DFT results

* copper(II) sulfate [I-4], in the AgSO4 lattice: rMS-RPBEl (remark: doubtful: it relaxed to a cell whose proportions differ from the given one's by over 8%) largest local magnetic moment (spin contribution) 0.702 Bohr magnetons; vs expt.: unstrained CuSO4 (Pnma): ordered moment = 1 μB (powder, for Cu, neutron diffraction)
* MnLa2O4 [Fmmm]: hybrid DFT (HSE06) largest local magnetic moment (spin contribution) 4.341 Bohr magnetons
* VNa2S2F [C2/m], strained +3.38% in shear between [010] and [100]: DFT (PBEsol) (remark: doubtful: the result may have an error that comes from the set-up or the analysis) largest local magnetic moment (spin contribution) 1.412 Bohr magnetons
* BaSrZrMnO6 [F-43m], spins parallel: DFT (LDA) largest local magnetic moment (spin contribution) 2.328 Bohr magnetons
* anhydrous copper nitroprusside (CuFeC5N6O): DFT (r2SCAN) largest local magnetic moment (spin contribution) 0.704 Bohr magnetons, 50th-percentile optical transition energy 7.474 eV
* Li2MoF6 [P312], -1.5% biaxial strain in the (0001) plane, other dimensions held: HLE17 largest local magnetic moment (spin contribution) 1.775 Bohr magnetons
* SrCaNi4F12 [C2/m]: DFT (r2SCAN) largest local magnetic moment (spin contribution) 1.756 Bohr magnetons
* Ti2SiCrC4 [P3m1], in the Ti2SiMoC4 lattice: hybrid DFT (HSE06) largest local magnetic moment (spin contribution) 2.156 Bohr magnetons
* NaAgMnTe2 [Cm], at 1.5 GPa: N12-SX largest local magnetic moment (spin contribution) 4.246 Bohr magnetons
* hexagonal terbium sesquioxide, +2% isotropic strain within the (0001) plane: HSE12s largest local magnetic moment (spin contribution) 5.909 Bohr magnetons
* Na3K3Zn2NiO6 [P31m]: hybrid DFT (HSE06) largest local magnetic moment (spin contribution) 1.874 Bohr magnetons
* thallium manganese fluoride [Pm-3m]: AM05 largest local magnetic moment (spin contribution) 4.512 Bohr magnetons; vs expt.: ordered moment = 4.9 μB (cubic perovskite, for Mn, 4.2 K, neutron diffraction)